Calculated properties

When rock-salt BaTe [Fm-3m] is calculated with r2SCAN, the lattice constant a is 7.063 Å. As measured, it has a = 7 Å (cF8).

We ran vdW-DF2 on cotunnite-type stannous chloride [Pnma] and found that its lattice constant a is 8.103 Å, its lattice constant b is 4.526 Å and its lattice constant c is 9.586 Å. In the lab, SnCl2 (Pnma) shows a = 7.793, b = 4.43, c = 9.207 Å (diffraction, on the paper's own axes).

We ran r2SCAN0 on Gd3Ga5O12 [Ia-3d] and found that its lattice constant a is 12.312 Å. Experiment gives Gd3Ga5O12 (Ia-3d) a = 12.373 Å (garnet, powder X-ray diffraction).

We ran r2SCAN+rVV10 on lithium triniobate [P2₁/c] and found that its lattice constant a is 7.453 Å, its lattice constant b is 5.007 Å, its lattice constant c is 15.258 Å and its cell angle β is 107.42 degrees. Experiment gives LiNb3O8 (P21/c) a = 7.459, b = 5.034, c = 15.27 Å (crystal structure determination, on the paper's own axes).

When rock-salt YS [Fm-3m] is calculated with rev-vdW-DF2, the lattice constant a is 5.501 Å. In experiments on it, a = 5.492 Å.

When cryolite (sodium aluminum fluoride) is calculated with revPBE+D3, the lattice constant a is 5.454 Å, the lattice constant b is 5.668 Å, the lattice constant c is 9.544 Å and the cell angle β is 124.66 degrees. Experiment gives it a = 5.392, b = 5.601, c = 7.756 Å (monoclinic alpha phase, powder, 5 K, P21/n setting, neutron diffraction, on the paper's own axes).

We ran RPBE on half-Heusler HfCoSb and found that its lattice constant a is 6.115 Å. In the lab, HfCoSb (F-43m) shows a = 6.038 Å.

We ran AM05 on Ge3 Ti5 [P6₃/mcm] and found that its lattice constant a is 7.494 Å and its lattice constant c is 5.139 Å. In the lab, it shows a = 7.537, c = 5.223 Å (diffraction).

We ran r2SCAN+rVV10 on zircon terbium vanadate and found that its lattice constant a is 7.130 Å and its lattice constant c is 6.281 Å. In the lab, it shows a = 7.177, c = 6.329 Å.

When Cr2N [P-31m] is calculated with vdW-DF3-opt2, the lattice constant a is 4.751 Å and the lattice constant c is 4.372 Å. When it is measured, a = 4.75, c = 4.43 Å.

We ran optB88-vdW on beta-palladium hydride and found that its lattice constant a is 4.137 Å. In the lab, PdH (Fm-3m) shows a = 4.095 Å (powder, 100 K, X-ray diffraction).

When lithium calcium aluminum fluoride (LiCAF) is calculated with r2SCAN+D4, the lattice constant a is 4.974 Å and the lattice constant c is 9.626 Å. Experimentally, it has a = 4.996, c = 9.636 Å (LiCaAlF6 type).